First-principles data

Ni4GeSi3 in Pm, +3.38% shear strain between [001] and [100] by DFT (r2SCAN) => theoretical band gap 0.0 eV
ordered W0.5Mo0.5O3 in P4mm by HSE06@PBE => theoretical band gap 1.8 eV
Fe3PtNi3 in R3m, +2.4% biaxial strain in the (0001) plane, other dimensions held by DFT (LDA) => theoretical band gap 0.0 eV
D022 Al3Zr, keeping the ZrGa3 lattice by DFT (PBEsol) => theoretical band gap 0.0 eV [experimental value: unstrained Al3Zr (tetragonal, I4/mmm): band gap 0 eV (a metal, no gap)]
L12 Ni3Mn in Pm-3m, uniaxial [111] strain of -1% by DFT (PBE) => theoretical band gap 0.0 eV [experimental value: unstrained Ni3Mn (ordered fcc, Pm-3m): band gap 0 eV (metallic, no gap)]
B-Ta2O5 in C2/c, under 4 GPa pressure by DFT (r2SCAN) => theoretical band gap 3.7 eV [experimental value: Ta2O5 (Amm2) at ambient pressure: band gap 4.0 eV (powder, diffuse reflectance)]
ZrO2 in P42/nmc, +3.6% uniaxial strain along [110], other dimensions held by DFT (PBEsol) => theoretical band gap 3.6 eV [experimental value: unstrained ZrO2 (tetragonal, P42/nmc): band gap 5.8 eV]
Cu5FBr4 in I4/mmm, under 6 GPa pressure by rVV10 => theoretical band gap 0.0 eV
zinc-blende ZnSe by GW (G0W0 from PBE) => theoretical band gap 2.4 eV [experimental value: band gap 2.7 eV (zincblende, 298 K)]
HfZrBr4Cl4 in P2, +1.5% uniaxial strain along [100] by HSE06@PBE => theoretical band gap 4.3 eV
TlAuSeTe in P3m1, under 2 GPa pressure by HSE03 => theoretical band gap 0.0 eV
AsSbSTe2, sheet, +3.2% biaxial strain in its plane by RPBE => theoretical band gap 0.7 eV